Computed values

formula & symmetry & system & theory & remark & result & lab value \\
\hline
Al2GaInSb4 & P-4m2 & - & r²SCAN0 & - & computed minimum direct band gap 1.925 eV & - \\
BiO2 & C2/c & uniaxial strain ε = +1% along [001] & r2SCAN & - & unit-cell parameter a 12.41 Å; unit cell dimension b 5.142 Å; c-axis lattice parameter 5.662 Å; calculated density 9.270 g/cm3; mean nearest-neighbor separation 2.109 Å; shortest center-to-vertex distance in the O coordination polyhedron 2.090 Å & BiO2 (C2/c): a = 12.367, b = 5.118, c = 5.567 Å (powder diffraction, on the paper's own axes) \\
NNb2Ti & P4/nmm & using the HfNb2N cell parameters & PBEsol & without LO-TO splitting & highest Γ-point phonon frequency 621 1/cm & - \\
frohbergite (FeTe2) & - & at 1.5 GPa & mBEEF & - & computed E_gap 0.59 eV & FeTe2 (Pnnm) at ambient pressure: band gap = 0.35 eV (electrical transport) \\
GaNaSeTe & I212121 & - & PBEsol & - & hole effective mass m_h* harmonically averaged over directions 0.389 m0; Hill shear modulus 6.31 GPa; Young's modulus (Voigt–Reuss–Hill average) 17.39 GPa; ν (Hill average) 0.379; longitudinal sound velocity v_l (polycrystalline) 2.754 km s⁻¹ & - \\
AuF2Na & R-3m & - & PET-MAD-S 1.6 (machine-learned potential) & - & atomic volume 14.8 Å^3/atom & - \\
Co3Ge2Sn & P6/mmm & - & PBEsol & - & second-order elastic constant C33 324.2 GPa; second-order elastic constant C44 88.25 GPa; ν (Hill average) 0.253; longitudinal sound velocity v_l (polycrystalline) 5.966 km s⁻¹; polycrystalline transverse sound velocity 3.433 km s⁻¹; Debye temperature from elastic constants 469.1 K & - \\
Ba4CuNaO6 & C2/m & - & PBEsol+DMFT & - & computed E_gap 1.46 eV & - \\
Pb2TiHfO6 & P4mm & - & r2SCAN & - & hole effective mass m_h* harmonically averaged over directions 0.553 m0 & - \\
CsTlCu2Br3Cl & P1 & - & r2SCAN & - & atomic volume 34.1 Å^3/atom & - \\
Au2HfZn & Fm-3m & - & r2SCAN & - & unit-cell parameter a 6.538 Å; calculated density 15.16 g/cm3; mean nearest-neighbor separation 2.831 Å & - \\
Ni5Ta & F-43m & uniaxial strain ε = -2.4% along [111] & MVS & - & computed E_gap 0.00 eV & - \\
Al3CN2Zr6 & C2/m & - & PBEsol & - & Debye temperature from elastic constants 498.4 K & - \\
RhRu & Pm-3m & using the RhAl cell parameters & r2SCAN & without LO-TO splitting & highest Γ-point phonon frequency 195 1/cm & - \\
Ag2PdS2 & Cmc21 & using the Na2PdS2 cell parameters & HSEsol & - & computed E_gap 0.84 eV & - \\
Ti2CuGe & P4/mmm & +1% biaxial strain in the (001) plane, other dimensions held & optPBE-vdW & doubtful: differences from other cells or methods may come from unequal k-meshes, smearings or other settings; without LO-TO splitting & highest Γ-point phonon frequency 296 1/cm & - \\
CsIr3Rb2Te6 & Cm & - & MACE-MPA-0 (machine-learned potential) & - & lowest ω_opt(Γ) (< 0 if imaginary) 46.10 1/cm & - \\
Cd7HgS8 & P3m1 & - & r2SCAN & - & computed minimum direct band gap 1.108 eV & - \\
Mo3S7SnTe & P3m1 & uniaxial strain ε = +0.5% along [1-100] & rVV10 & - & lowest ω_opt(Γ) (< 0 if imaginary) 13.17 1/cm & - \\
ClCu2HO & P4mm & - & optB88-vdW & - & computed E_gap 0.22 eV & - \\
In2La5LuN2 & I4/mmm & - & r2SCAN & - & density of states N(E) averaged over approximately E_F ± 0.2 eV 0.470 states/eV per atom & - \\
3R-CCl2Lu2 & - & - & r²SCAN+D3(BJ) & - & lowest ω_opt(Γ) (< 0 if imaginary) 92.12 1/cm & - \\
BeS4Te2Zn5 & P3m1 & - & r2SCAN & - & hole effective mass m_h* harmonically averaged over directions 0.350 m0 & - \\
TaVSi2Sb2 & P4mm & - & WC & - & density of states N(E) averaged over approximately E_F ± 0.4 eV 0.306 states/eV per atom & - \\
AsBa2NZn & P21/m & - & PBEsol+D3(BJ) & doubtful: it includes the strain energy of another functional's geometry & formation energy from the elements -0.84 eV per atom & - \\
AcNa2S4Y & P2/m & at 1.5 GPa & HSE06 & - & lowest ω_opt(Γ) (< 0 if imaginary) 60.95 1/cm & - \\
AgAuCa6Ga4 & I4/mmm & - & SOGGA & - & density of states N(E) averaged over approximately E_F ± 0.4 eV 0.505 states/eV per atom & - \\
C2Si2TaTi3 & Pmm2 & - & r²SCAN+SOC & - & formation energy from the elements -0.34 eV per atom & - \\
K2TlBiI4Br2 & P1 & - & r2SCAN & - & hole effective mass m_h* harmonically averaged over directions 0.452 m0 & - \\
CaRhSi & P4/nmm & - & LDA & - & density of states N(E) averaged over approximately E_F ± 0.2 eV 0.456 states/eV per atom & - \\
monoclinic Cu2S3Si & - & shear strain of +1.8% between the [010] and [100] directions & MACE-MPA-0 (machine-learned potential) & - & elastic strain energy 0.667 meV per atom; σ_shear 0.667 GPa & - \\
InO6SnSrY & R3 & - & evGW0@r²SCAN & - & computed E_gap 4.33 eV & - \\